## monoclinic ordered CsNa0.5Li0.5ZnO2 [Cm]
MACE-MPA-0 (machine-learned potential) results
mean atomic volume: 17 Å³ per atom

## Ti5Cr [P-1]
SevenNet-l3i5 (machine-learned potential) results
mean atomic volume: 16 Å³ per atom

## rhombohedral MgPb3Se3Te [R3m]
HSE06 results
mean atomic volume: 32 Å³ per atom

## trigonal GaWCN [P3m1]
PET-OMat-S (machine-learned potential) results
mean atomic volume: 12 Å³ per atom

## orthorhombic Ra3CaO4 [Cmmm]
optPBE-vdW results
mean atomic volume: 22 Å³ per atom

## monoclinic tungstia [P2_1/c], +1% strain applied along the [010] axis
HSE06 results
mean atomic volume: 14 Å³ per atom
observed: unstrained WO3 (P21/c): volume 13.24 Å³/atom (diffraction)

## cubic YRhS [F-43m]
r²SCAN results
mean atomic volume: 19 Å³ per atom

## NiAs-type SnCu [P6_3/mmc]
PET-OMAD-S (machine-learned potential) results
mean atomic volume: 18 Å³ per atom
observed: volume 19.33 Å³/atom (diffraction)